Calculated properties

Calculations on orthorhombic FeLaO3 [Pnma, no. 62] (structure from r2SCAN with a Hubbard U correction) with r²SCAN0 yield a calculated least direct gap of 5.09 eV. With PBE0, we obtain for green phase BaCuGd2O5 a calculated least direct gap of 4.53 eV. Measurements on GaN (P63mc) find a band gap of 3.39 eV (2H, direct). With r²SCAN-L, we obtain for wurtzite GaN [P63mc, no. 186] a calculated least direct gap of 1.94 eV. With an optimally tuned hybrid with spin-orbit coupling, we obtain for NaIn(TeO3)2 [Pbca] (on the r2SCAN structure) a calculated least direct gap of 5.08 eV. With vdW-DF3-opt2, we obtain for PtAs2 [Pa-3] a calculated least direct gap of 0.82 eV. Calculations on sodalite-type Al6Ca4O16W [I-43m, no. 217] with AM05 yield a calculated least direct gap of 4.18 eV. As measured, NiSnZr (F-43m) has a smallest direct gap of 1.0 eV (half-Heusler, single crystal, optical reflectivity with Kramers-Kronig analysis). With r²SCANh, we obtain for NiSnZr half-Heusler a calculated least direct gap of 1.52 eV. With DD-r²SCANH with spin-orbit coupling, we obtain for hexagonal La2O2S (single point on the r2SCAN geometry) a calculated least direct gap of 4.99 eV.